Computed values

Hf2ZrTaSe8 (hafnium zirconium tantalum selenide) in Pm
functional: vdW-DF-cx
remark: doubtful: it includes the strain energy of another functional's geometry
E_form: -1.2 eV atom⁻¹

YMnGe (yttrium manganese germanide) in P4/nmm
functional: HSE06
remark: doubtful: it includes the strain energy of another functional's geometry
E_form: -0.5 eV atom⁻¹

CaLaSi2 (calcium lanthanum silicide) in Cmcm
functional: MACE-MPA-0 (machine-learned potential)
E_form: -0.6 eV atom⁻¹

Hf2ZrNiPd3As4 in Cm
functional: r²SCAN
E_form: -0.8 eV atom⁻¹

Sn4PtS3Se7 in Cm
functional: rev-vdW-DF2
remark: doubtful: it includes the strain energy of another functional's geometry
E_form: -0.3 eV atom⁻¹

Li3In2 intermetallic in R-3m
functional: r²SCAN
remark: doubtful: it includes the strain energy of another functional's geometry
E_form: -0.4 eV atom⁻¹
expt.: formation enthalpy = -130.5 kJ/mol, or -0.2705 eV/atom (298 K, solution calorimetry in liquid tin)

K2SnSeTe in P21/m
functional: HSE06
E_form: -0.9 eV atom⁻¹

CaZnGa3 intermetallic in I-4m2
functional: r²SCAN
E_form: -0.4 eV atom⁻¹